Simulation summary

r2SCAN meta-GGA run on CoZn3 (I4/mmm, No. 139), keeping the CoNi3 lattice finished: total magnetic moment per atom = 0.27 μB per atom
WC run on MoAu3 (Pmmn, No. 59) finished: total magnetic moment per atom = 0.22 μB per atom
DFT (PBEsol) run on SrCuBr4 (I4/mcm, No. 140) finished: total magnetic moment per atom = 0.08 μB per atom
SCAN run on Fe7Pt (Cmmm, No. 65) finished: total magnetic moment per atom = 2.35 μB per atom
r2SCAN meta-GGA run on Cs3OsO4 (I4/mmm) finished: total magnetic moment per atom = 0.12 μB per atom
SCAN+rVV10 run on PbMn2F6 (P-31m, No. 162), ↑↓↑↓ spin stacking of (11-20) planes finished: total magnetic moment per atom = 0.00 μB per atom
WC run on CrZrN2 (C2/m, No. 12), spiral magnetic structure, 120° turn angle finished: total magnetic moment per atom = 0.00 μB per atom
DFT-LDA run on Fe2ZnSi (P4/mmm, No. 123), +1.5% axial strain in the [001] direction finished: total magnetic moment per atom = 0.32 μB per atom
PBEsol+SOC run on Fe2Co (P-3m1), +2.4% biaxial strain in the (0001) plane, other dimensions held finished: total magnetic moment per atom = 2.31 μB per atom
LDA (VWN) run on HfMnIrGe (F-43m, No. 216), keeping the TiMnIrGe lattice finished: total magnetic moment per atom = 0.00 μB per atom
DFT (PBEsol) run on rhombohedral BiFeO3 (R3c, No. 161), applied [1-100]–[11-20] shear of +1.8% finished: total magnetic moment per atom = 0.00 μB per atom; vs lab value: BiFeO3 (perovskite): saturation moment per atom 0.01 μB (in a saturating field, 5 K, weak ferromagnetism of canted antiferromagnet, epitaxial film, SQUID magnetometry)
DFT-LDA run on V2CrB6 (P6/mmm, No. 191) finished: total magnetic moment per atom = 0.00 μB per atom
v2-sregTM run on MnGa2SbO8 (Cmmm) finished: total magnetic moment per atom = 0.17 μB per atom
DFT (PBEsol) run on Zr4Ir4FeCoNi2Al4 (I-42m, No. 121), (001) in-plane biaxial strain of +1.5% finished: total magnetic moment per atom = 0.09 μB per atom
DFT (PBEsol) run on inverse Heusler Fe2CoSi (F-43m), +2% biaxial strain in the (001) plane finished: total magnetic moment per atom = 1.22 μB per atom; vs lab value: unstrained Fe2CoSi (F-43m): saturation moment per atom 1.3 μB (polycrystal, 1.8 K, SQUID magnetometry)
HISS run on Cr2Au5Si (Pbam, No. 55) (remark: not the ground state) finished: total magnetic moment per atom = 1.04 μB per atom